{"formula": "CSi2", "sg": "I41/amd, tetragonal", "xc": "r2SCAN meta-GGA", "volume [Å³ per atom]": 13.1}
{"formula": "lead telluride PbTe", "sg": "P63/mmc, hexagonal", "expt.": "PbTe (Fm-3m): volume = 33.61 Å³/atom (298 K, diffraction)", "xc": "HSE06 hybrid DFT", "volume [Å³ per atom]": 42.9}
{"formula": "Ba2La4SO7", "sg": "R3m, rhombohedral", "case": "(0001) biaxial strain, ε = +4.5%", "xc": "r²SCAN+SOC", "volume [Å³ per atom]": 22.9}
{"formula": "Zn2GeSiSbP3", "sg": "P1", "xc": "SCAN0", "computed band gap [eV]": 2.26}
{"formula": "Al2Ir intermetallic", "sg": "P4/mmm, tetragonal", "xc": "DFT (PBEsol)", "density of states within about 0.4 eV of the Fermi level [states/eV per atom]": 0.326, "shear modulus (Hill average) [GPa]": 75.40, "Young's modulus (Hill average) [GPa]": 194.7, "highest zone-centre vibration of the computed cell [cm⁻¹]": 466.9, "Poisson's ratio (Hill average)": 0.291, "longitudinal speed of sound in a polycrystal [km/s]": 5.629}
{"formula": "BN", "sg": "Fmm2", "case": "-2% biaxial strain in the (010) plane", "expt.": "unstrained BN (hexagonal, AA' stacking, P63/mmc): highest zone-centre phonon = 1367 cm⁻¹ (infrared spectroscopy)", "xc": "rev-vdW-DF2", "remark": "without LO-TO splitting", "top optical phonon [cm⁻¹]": 1456}
{"formula": "As2S2Se", "sg": "R-3m, rhombohedral", "expt.": "As2S2Se (amorphous): optical gap = 2.1 eV", "xc": "DSH", "computed band gap [eV]": 1.17}
{"formula": "aluminum gallium nitride AlGa2N3", "sg": "Imm2, orthorhombic", "expt.": "AlGa2N3 (alloy, P63mc): band gap = 4.09 eV (film, photoluminescence peak)", "xc": "r²SCAN0", "computed smallest direct gap [eV]": 4.783}
{"formula": "NaCaAt3", "sg": "P63/mmc, hexagonal", "case": "P = 3 GPa", "xc": "rev-vdW-DF2", "computed smallest direct gap [eV]": 1.350}
{"formula": "double perovskite Cs2NaInCl6", "xc": "r²SCAN+D3(BJ)", "mean electronic relative permittivity": 2.793, "long-wavelength refractive index (mean over directions)": 1.671, "birefringence (extraordinary less ordinary index)": 0.000}
{"formula": "Cs2YbCl4", "sg": "I4/mmm", "case": "+1.5% biaxial strain in the (001) plane", "xc": "DFT (PBEsol)", "remark": "doubtful", "volume [Å³ per atom]": 34.5}
{"formula": "D022 TaNi3", "sg": "I4/mmm, tetragonal", "case": "(001) biaxial strain, ε = -2.4%", "xc": "r²SCAN+SOC", "density of states within about 0.2 eV of the Fermi level [states/eV per atom]": 0.371, "mean Fermi velocity [10⁵ m/s]": 4.473, "energy relative to the unstrained cell [meV/atom]": 17.47, "mean in-plane stress, positive in tension [GPa]": -9.992}